As6HgSi3Zn2 (I212121, no. 24) by DD-RSH-CAM with spin-orbit coupling -> calculated bandgap energy 1.46 eV
Zr6Mo12O47Se (Cm) by r²SCAN+rVV10 -> calculated bandgap energy 2.17 eV
Ge11O24Pd (P-1, no. 2) by r²SCANh -> calculated bandgap energy 3.01 eV
GeMo2Nb2S8 (P21/c, no. 14) by HSE06 -> calculated bandgap energy 1.30 eV
calcium lead zirconium oxide Ca2PbZrO6 (R-3, no. 148) by r²SCAN -> calculated bandgap energy 2.65 eV
silver tantalum oxide Ag3TaO4 (I-43m, no. 217) by r²SCAN -> calculated bandgap energy 0.28 eV
CuLiRb2SSe (Pmm2, no. 25) by HSE06 -> calculated bandgap energy 2.19 eV
vanadium molybdenum oxide V2Mo2O11 (P1, no. 1) by HSE06 -> calculated bandgap energy 2.67 eV
copper chromium sulfide Cu3CrS4 (P-43m, no. 215) by HSE06 -> calculated bandgap energy 0.00 eV
rock salt CaO (Fm-3m, no. 225) by an optimally tuned hybrid -> calculated bandgap energy 6.37 eV [experiment: band gap = 6.9 eV (rocksalt)]
Ca3TeO6 (P21/c) by HSE06 -> calculated bandgap energy 5.45 eV
barium ruthenium oxide Ba5Ru4O15 (R-3m, no. 166) by HSE06 -> calculated bandgap energy 1.93 eV
O2Si (P-1, no. 2) by HSE06 -> calculated bandgap energy 7.41 eV [experiment: O2Si (quartz, P3121): band gap = 9.0 eV (approximate)]
BCs3S3 (R-3c, no. 167) by HSE06 -> calculated bandgap energy 3.15 eV
titanium oxide TiO2 (C2/m, no. 12) by r²SCAN+U -> calculated bandgap energy 3.09 eV [experiment: TiO2 (phase not stated): band gap = 3.2 eV (pure)]
BLiSi (F-43m, no. 216) by HSE06 -> calculated bandgap energy 0.68 eV
CsYTe2 (R-3m) by HSE06 -> calculated bandgap energy 1.95 eV
N31PSi16Zn16 (P1, no. 1) by r²SCANh -> calculated bandgap energy 3.85 eV
CdCu2GeTe4 (I-42m, no. 121) by HSE06+D3 -> calculated bandgap energy 0.81 eV
Hf4O16SbZr3 (P1, no. 1) by HSE06 -> calculated bandgap energy 2.56 eV
ScInSe2 (P63/mmc) by HSE06 -> calculated bandgap energy 0.47 eV
sapphire (Al2O3) by DD-r²SCANH -> calculated bandgap energy 10.17 eV [experiment: band gap = 8.7 eV (α, single crystal)]
F6InP (R-3, no. 148) by HSE06 -> calculated bandgap energy 5.84 eV
lutetium protactinium oxide LuPaO4 (Pmmn, no. 59) by HSE06 -> calculated bandgap energy 4.50 eV
CsCuKLiTe2 (P-4m2, no. 115) by HSEsol -> calculated bandgap energy 1.95 eV
Ge7PbS32Si8 (P-4, no. 81) by r²SCANh -> calculated bandgap energy 2.50 eV
rhenium oxide Re2O7 (R-3, no. 148) by r²SCAN -> calculated bandgap energy 3.97 eV
GaAlAs2 (Pca21) by HSE06 -> calculated bandgap energy 2.03 eV
ordered In0.5Al0.5P (P41212, no. 92) by HSE06 -> calculated bandgap energy 2.33 eV [experiment: In0.5Al0.5P (alloy, F-43m): smallest direct gap = 2.69 eV (film, 5 K)]
Cu2ZnSiTe2S2 (C2) by r²SCANh -> calculated bandgap energy 1.77 eV
F3H2LiMg2O2 (P3m1, no. 156) by HSE06 -> calculated bandgap energy 5.92 eV
americium telluride AmTe (Fm-3m, no. 225) by HSE06 -> calculated bandgap energy 0.00 eV